Al1 As1 Ga1 Sb1 (P3m1, #156), -1% biaxial strain in the (0001) plane by rSCAN => volume 26 Å3/atom
Hg1 Se2 Zn1 (P3m1, #156), +1% biaxial strain in the (0001) plane by PET-MAD-S 1.6 (machine-learned potential) => volume 26 Å3/atom
Ca1 Co2 Pb9 (P6/mmm, #191) by GGA-PBEsol => volume 27 Å3/atom
Al2 N4 Si1 Zn1 (Pm, #6) by GGA-PBE => volume 11 Å3/atom
Bi2 Ge1 Sb2 Te7 (P-3m1, #164), +0.5% biaxial strain in the (0001) plane by rev-vdW-DF2 => volume 33 Å3/atom
NbW3CrN5 (P3m1), -1% biaxial strain in the (0001) plane by GGA-PBE => volume 10 Å3/atom
Al7 Cu1 (P-6m2, #187) by PET-OMat-S (machine-learned potential) => volume 16 Å3/atom
Ba1 Pb3 (R-3m, #166), +1% uniaxial strain along [0001] by PET-MAD-S 1.6 (machine-learned potential) => volume 34 Å3/atom
Sc3Fe4IrC2 (P4/mbm) by GGA-PBE => volume 12 Å3/atom
rock-salt LaSe by GGA-PBE => volume 28 Å3/atom [experiment: volume = 27.82 Å³/atom (diffraction)]
Ru, +1% biaxial strain in the (0001) plane by GGA-PBEsol => volume 13 Å3/atom [experiment: unstrained Ru (P63/mmc): volume = 13.55 Å³/atom (diffraction)]
tetragonal CaTiO3 perovskite, -2% uniaxial strain along [110] by r²SCAN => volume 11 Å3/atom [experiment: unstrained CaTiO3 (I4/mcm): volume = 11.76 Å³/atom (298 K, diffraction)]